Simulation summary

Crystal  Space group  Functional  Volume [Å3/atom]  measured
Rb5TeCl3  R3m  r²SCAN+rVV10  37.2  -
BaRuGe3  I4mm  r2SCAN meta-GGA  21.4  -
SrYPd2  Pmmn  DFT-LDA  23.0  -
NbRhSb  Pnma  r²SCAN+rVV10  17.6  -
Pt3Cd  Cmmm  GGA-PBE  16.4  -
layered LiVO2  R-3m  r²SCAN+U  8.9  -
La6ThO10(O2)  C2/m  r2SCAN meta-GGA  15.7  -
NaLiSe  P63/mmc  GGA-PBE  20.6  -
B19 WIr  -  r2SCAN meta-GGA  14.9  volume = 14.78 Å³/atom (diffraction)
ScZrF7  Cmmm  r2SCAN meta-GGA  13.9  -
Hf5Cd2Sn3B6  R3m  r2SCAN meta-GGA  15.5  -
BiWO4Cl  P4/nmm  HSE06+D3  15.7  -
BiGaS3  Ama2  optB86b-vdW  25.7  -
SiOS  P212121  r²SCAN+rVV10  17.3  -
PbS2  I4/mcm  r²SCAN+rVV10  23.4  -
ScRu3C  Pm-3m  r2SCAN meta-GGA  13.3  -
GaHf11N12  P-62m  r2SCAN meta-GGA  12.0  -
Na8O3(O2)  P4/mmm  r2SCAN meta-GGA  14.3  -
KBa4B3N6  Im-3m  r2SCAN meta-GGA  18.6  -
RbCoO2  R-3m  r²SCAN+rVV10  11.8  -
Re4Te3Se5  P1  r²SCAN+rVV10  23.1  -
α-Zn2V2O7  -  r2SCAN meta-GGA  13.2  Zn2V2O7 (C2/m): volume = 12.71 Å³/atom (diffraction)
Ti4N5  C2/m  r2SCAN meta-GGA  10.3  -
Ba2Ru3ZnP4  P4/nmm  r²SCAN+rVV10  20.0  -
HfCu4In  P-6m2  r2SCAN meta-GGA  14.5  -
4H-SnSe2  P63mc  optB86b-vdW  26.2  SnSe2 (P-3m1): volume = 25.64 Å³/atom (diffraction)
Y3O4I  Cmcm  r2SCAN meta-GGA  17.9  -
Ta7Mo2Sn  P4/nmm  r²SCAN+rVV10  17.8  -
Ba2Pt  Pnnm  GGA-PBE  43.9  -
NiIr2Zn  P4/mmm  r2SCAN meta-GGA  13.2  -
NiGe2  Fm-3m  r2SCAN meta-GGA  15.3  -
TlPb2O2Br  P4/nmm  HSE06+D3  22.9  -